First-principles data

At the DFT (r2SCAN) level, Pb₂Pd₄IrTa [I4/mmm, tetragonal] shows a volume of 20 Å³/atom.
According to DFT-LDA, the BaCs₂SiO₄ (111̄) surface [C2/m, monoclinic] has a surface energy of 0.4 J/m2.
According to r²SCAN+rVV10, Bi2MoO6 [P21] has an energy of formation of -1.8 eV/atom.
At the r²SCAN+rVV10 level, Al₂GaIr₄KGe [P4/nmm, tetragonal] shows an energy of formation of -0.6 eV/atom.
At the DFT (r2SCAN) level, a hydrogen interstitial in SnGa₂ZnP₄ [I4̄, tetragonal] shows a volume that one added H atom takes up of 13.3 Å³ and a change of the cell's net moment with one H atom added of 0.00 μB.
At the r²SCAN+rVV10 level, Zn₃(BO₃)₂ (trizinc diborate) [P1̄, triclinic] shows a volume of 11 Å³/atom. In the lab, Zn3(BO3)2 (Cc) shows a volume of 11.16 Å³/atom (diffraction).
According to DFT (r2SCAN), GaN [Pbca] has a density of 6.05 g/cm³, an energy above competing phases of 20 meV/atom and a cohesive energy of 4.45 eV/atom. In the lab, GaN (P63mc) shows a density of 6.1 g/cm³ (298 K) and a cohesive energy of 4.48 eV per atom (printed per chemical bond, four bonds per atom pair).
According to DFT (r2SCAN), ZnCu₂SiTe₂Se₂ [C2, monoclinic] has a shear modulus of 29 GPa and a Young's modulus of 76 GPa.
According to r²SCAN+U, CaCdMn₁₁Al₇Si₁₁O₄₈As [P1, triclinic] (remark: the magnetic order is undecided) has a largest atomic moment of 4.36 μB, a magnetisation of 0.07 T and a lead of parallel spins over the best other order of -3 meV per magnetic atom.
At the DFT (r2SCAN) level, Ra2ZrTaO6 [P63/mmc] shows an energy of formation of -3.3 eV/atom.
According to r²SCAN+rVV10, SnPdS [Pca2₁, orthorhombic] has a bulk modulus of 110 GPa.
At the DFT (r2SCAN) level, Co₁₆Sr₅Si₈ [Cmmm, orthorhombic] shows a largest atomic moment of 1.90 μB, a magnetisation of 0.39 T, a size of the spin polarisation at Fermi level of 30 % and a lead of parallel spins over the best other order of 5 meV per magnetic atom.
At the band alignment (HSE06, as a correction to r²SCAN+rVV10) level, a (100)-oriented surface of CsGeBr₃ (caesium germanium bromide) [Cmc2₁, orthorhombic] (remark: about 0.9 eV more on a face of like energy) shows a barrier for electrons from rutile TiO2 by HSE06 at the most stable face of 1.36 eV.
According to r²SCAN+rVV10, the TiBaSb₂ (110) surface [I4̄2d, tetragonal] has a surface energy of 0.3 J/m2.
At the DFT (r2SCAN) level, the Y₃Si₂ (101̄0) surface [R3̄, rhombohedral] shows a surface energy of 1.2 J/m2.
At the r²SCAN+rVV10 level, Al₂RbCs₂AsSe₃ [P2₁2₁2₁, orthorhombic] shows an energy of formation of -1.2 eV/atom.
At the DFT (r2SCAN) level, TaY₃N₄ [Cmmm, orthorhombic] shows an energy of formation of -1.7 eV/atom.
At the DFT (r2SCAN) level, Ga₃La₄ [I4̄3d, cubic] shows a calculated band gap of 0.0 eV.
At the DFT (r2SCAN) level, TaHfB₂C [R3̄m, rhombohedral] shows an energy of formation of -0.9 eV/atom.
According to r²SCAN+rVV10, Ga₂CoV [Fm3̄m, cubic] has a density of 8.05 g/cm³, an energy above competing phases of 126 meV/atom, a cohesive energy of 4.19 eV/atom and a states at Fermi level of 0.39 per eV per atom.
At the DFT (PBEsol) level, Ta₃Sb₅O₁₆ [P1̄, triclinic] shows a shear modulus of 71 GPa and a Young's modulus of 174 GPa.
At the hybrid DFT (HSE06) level, HgWO₄ (mercury(II) tungstate) [Pca2₁, orthorhombic] shows a calculated least direct gap of 3.69 eV.
According to DFT (r2SCAN), a helium interstitial in Hf₁₂BaP₁₅ [P6̄2m, hexagonal] (remark: in a cell of 28 atoms) has a binding energy of one added He atom of -0.09 eV and a volume that one added He atom takes up of 2.3 Å³.
At the r²SCAN+rVV10 level, Zn₃PtYSr₂K [Cm, monoclinic] shows a volume of 33 Å³/atom.
According to r²SCAN+rVV10, the (001) surface of K2CuVSe4 [Fddd] has an ionization energy of 4.3 eV.
According to r²SCANh, NiThS2 [P21/c] has a calculated least direct gap of 1.10 eV, a calculated band gap with spin-orbit coupling of 1.09 eV, a density of 7.77 g/cm³ and an energy above competing phases of 98 meV/atom.
According to hybrid DFT (HSE06), Na₆CrO₈ [P2₁/m, monoclinic] has a volume of 14 Å³/atom.
At the DFT (r2SCAN) level, TaTi₅KSi₁₀As₂ [Imm2, orthorhombic] shows a bulk modulus of 104 GPa.
At the r²SCAN+rVV10 level, W₂TeSe₃ [P3̄m1, trigonal] shows an energy of formation of -0.4 eV/atom.
According to DFT (r2SCAN), Sn₂₇Sr₅₃ [F4̄3m, cubic] (remark: the magnetic order is undecided) has a net moment of 0.0 μB/atom.
According to DFT (r2SCAN), Fe₅MnSi₄ [Cmcm, orthorhombic] has a bulk modulus of 162 GPa.
According to hybrid DFT (HSE06), Y₅Tl₃O₁₂ [R3̄, rhombohedral] has a calculated band gap of 2.7 eV.